First-principles data

[Boltzmann equation in r²SCAN] ZnSnF4 in P-1: r2SCAN BTE mode-averaged phonon linewidth normalized by frequency at 300 K = 20.98 %
[r2SCAN] β-CdP2 in P43212: density = 4.13 g cm⁻³, formation energy with respect to competing phases = -46 meV/atom, energy of cohesion = 2.82 eV/atom [observed: CdP2 (α, Pna21): density 4.19 g/cm³ (single crystal, directly measured density)]
[r²SCAN+rVV10] Gd3AsS2 in P-3m1: atomic volume = 22.8 Å^3/atom
[Boltzmann equation in r²SCAN+rVV10, with Cl's mass set to 1] Gd2Ni2Cl in P-6m2, temperature: 300, mass of: Cl, mass: 1.0 (remark: without scattering by electrons or spins; metallic, and in good metals electrons carry most of the heat; the lattice part leaves out scattering by electrons, so may be too high): κ_l,b (300 K, BTE, r2SCAN, mass substitution on one element) = 3.95 W/(m K), κ_ph ∥ c (300 K, phonon BTE, DFT-r2SCAN, modified mass for one element) = 1.91 W/(m K)
[r2SCAN] Sb3O3Se in R-3: atomic volume = 19.9 Å^3/atom
[r2SCAN] YCo3Ni2 in P6/mmm: formation energy per atom = -0.14 eV/atom
[G0W0 with spin-orbit coupling] Al2Ge2O7 in C2/c: theoretical energy band gap = 7.01 eV
[HSE06] chalcopyrite lithium indium diselenide in I-42d: κ_lat (a axis, 300 K, HSE06 BTE) = 6.52 W/(m K), HSE06 phonon thermal conductivity in the b direction at 300 K from Boltzmann transport theory = 6.52 W/(m K), component of the lattice thermal conductivity tensor along c at 300 K (DFT-HSE06, BTE) = 9.15 W/(m K), κ-weighted median phonon MFP (HSE06, BTE, 300 K) = 107.3 nm, average isotopically pure lattice thermal conductivity at 300 K (BTE, HSE06) = 7.58 W/(m K), fractional four-phonon scattering rate Γ_4/Γ_tot of heat-carrying phonons at 300 K from the HSE06 Boltzmann transport equation (BTE) = 17.4 % [observed: LiInSe2 (Pna21): thermal conductivity 4.9 W/(m K) (295 K)]
[Meep, on r²SCAN+U with the gap of HSE06] MnFe3O5 in Cmcm: 365 nm extinction ratio as a wire-grid polarizer = 8.3 dB, WGP transmittance at 365 nm = 82 %
[HSEsol] Ge2Te3 in P-31m: theoretical energy band gap = 0.00 eV
[r2SCAN] CoNi2(0 0 1) slab in Immm: electron work function = 4.50 eV
[Boltzmann equation in r²SCAN] ZnAlSbTe in Pmn2_1, temperature: 300, grain: 20: Tr(κ_L)/3 at 300 K from DFT (r2SCAN) and the Boltzmann transport equation = 14.29 W/(m K), minimum over directions of the lattice thermal conductivity κ_l at 300 K from r2SCAN Boltzmann transport = 13.72 W/(m K), r2SCAN Boltzmann-transport lattice thermal conductivity anisotropy (highest/lowest direction) at 300 K = 1.09, r2SCAN BTE mode-averaged phonon linewidth normalized by frequency at 300 K = 0.74 %, r2SCAN BTE coherent share of κ_lat at 300 K = 0.31 %, r²SCAN κ_l,avg at T = 300 K and grain size d = 20 nm = 2.62 W/(m K)
[r2SCAN] rhombohedral lanthanum cobaltite: density = 7.41 g cm⁻³ [observed: density 7280 kg/m³, or 7.28 g/cm³ (298 K, from lattice constants)]
[r²SCAN+rVV10] Mg2Cd3Se5 in Cmc2_1: formation energy per atom = -1.01 eV/atom
[r2SCAN] PtInGe in F-43m, (100) surface: electron work function = 4.58 eV
[r2SCAN] Mn2Fe5Al(0001) slab in R-3m: surface energy σ = 2.26 J m-2
[PBE0] Sc2Ge2O7 (scandium pyrogermanate) in Fd-3m: magnetization M = 0.00 μ_B/atom
[r²SCAN+rVV10] Cd3SbBr2Cl in Pm: magnetization M = 0.00 μ_B/atom
[r²SCAN+rVV10] Ta2Ni3S8 in Pbam: atomic volume = 18.2 Å^3/atom [observed: volume 18.10 Å³/atom (diffraction)]
[r²SCANh] TlSmTe2 in R-3m: formation energy per atom = -1.34 eV/atom
[r2SCAN] Pr2Pt2In(1 0 0) slab in P4/mbm: electron work function = 3.69 eV
[r2SCAN] X2-Sc2SiO5 in C2/c: optical permittivity ε_opt = 3.62, minimum optical phonon frequency at q = 0 = 116 cm⁻¹, highest zone-centre vibrational frequency including the LO shift = 1051 cm⁻¹, average frequency of the IR-active modes = 230 cm⁻¹, lowest principal static relative permittivity = 10.6
[r²SCAN+U] LiNiNbO4 in P4322: bulk modulus = 123 GPa
[r2SCAN] Ca2Rh3Au in R-3m: density = 8.83 g cm⁻³, formation energy with respect to competing phases = 1 meV/atom, energy of cohesion = 4.51 eV/atom, electronic DOS g(E_F) = 0.59 per eV per atom